First-principles data

lutetium nickel borocarbide (#139) by LDA → E_f -0.6 eV/atom
cubic Laves phase NbCr2 by r2SCAN → K0 243 GPa [measured: bulk modulus = 229.4 GPa (experiment quoted from Chu et al. 1995)]
W5B21 (#176) by rev-vdW-DF2 → E_f -0.2 eV/atom
lutetium monosilicide (#63) by HSEsol → average volume per atom 20 Å³ per atom
galenobismutite (PbBi2S4) by BLYP (remark: it relaxed far from the starting structure) → orientation-averaged shear modulus G 9.54 GPa, Young's modulus (isotropic average) 24.8 GPa, Poisson coefficient ν in the isotropic approximation 0.297, C11 26.8 GPa, C12 8.2 GPa, C13 0.5 GPa
A15 V3Ir by r2SCAN+D4 → sound velocity, longitudinal 6.43 km/s, shear-wave speed 3.57 km/s, θD 497 K [measured: Debye temperature = 460 K (A15)]
lithium yttrium tetrafluoride (#88) by optB86b-vdW → calculated smallest direct band-gap energy Eg,dir 8.12 eV [measured: band gap = 10.3 eV (scheelite, single crystal)]
zinc-blende ZnS (F-43m) by r2SCAN → C33 107 GPa, C44 50.1 GPa, C66 50.1 GPa [measured: C44 = 46.3 GPa (zinc blende)]
aluminum trihydride (#167) by r2SCAN+D4 → average volume per atom 8 Å³ per atom [measured: AlH3 (Pnnm): volume = 9.52 Å³/atom (293 K, diffraction)]
monoclinic CuMnO2 by HSEsol → C33 420 GPa, C44 28.0 GPa, C66 50.1 GPa
Th3Si2 (P4/mbm) by r2SCAN-L → magnetic moment 0.0 μ_B/atom
rock-salt lead monotelluride, lattice parameters and atomic positions from r2SCAN+rVV10 by r2SCAN+rVV10 with independent particles and G0W0's gap → ε_inf 21.3 [measured: electronic permittivity = 33 (300 K)]
cubic potassium trifluoromanganate by B3LYP → unit-cell parameter a 4.233 angstrom [measured: a = 4.186 Å (cubic perovskite, 293 K)]
vanadium aluminium carbide MAX phase (#194) by RPBE → K0 164 GPa [measured: bulk modulus = 152 GPa (polycrystal, ultrasonic speeds of sound)]
K2Sn2S5 (#15), lattice parameters and atomic positions from r2SCAN+rVV10 by HSE06 → calculated smallest direct band-gap energy Eg,dir 2.62 eV
Ba2CoWO6 (Fm-3m) by PBE0 → calculated bandgap energy 3.8 eV [measured: optical gap = 2.6 eV (single crystal, surface photovoltage at room temperature)]